First-principles data

* SrAu2S2 [I41/amd, #141]: HSE06 calculated band-gap energy 2.42 eV
* KSr2NF2 [P-3m1]: r²SCAN calculated band-gap energy 1.64 eV
* magnesium silicon phosphide [Pna21, #33]: HSE06 calculated band-gap energy 2.54 eV [observed: MgSiP2 (chalcopyrite, I-42d): band gap 2.34 eV (UV-vis-NIR transmittance)]
* sulfur [P3221, #154]: r²SCAN+rVV10 calculated band-gap energy 2.13 eV [observed: S (Fddd): band gap 2.5 eV]
* RbKCu2Se2 [P-3m1, #164]: HSE06 calculated band-gap energy 1.27 eV
* Ba9Hg2Te9 [I4/mmm]: G0W0 with spin-orbit coupling calculated band-gap energy 1.91 eV
* LiAl3As2Se2 [P-4m2, #115]: G0W0 with spin-orbit coupling calculated band-gap energy 3.14 eV
* ZnCoS2 [I-42d, #122]: HSE06 calculated band-gap energy 3.22 eV
* Be2Al3As3Te2 [R3m, #160]: r²SCAN calculated band-gap energy 1.53 eV
* Li2Ni5O6 [P-3m1, #164]: r²SCANh calculated band-gap energy 4.09 eV
* Mg2CdZn2Se5 [Imm2, #44]: HSE06 calculated band-gap energy 2.45 eV
* AgCuGaBS4 [I-4, #82]: HSE06 calculated band-gap energy 2.87 eV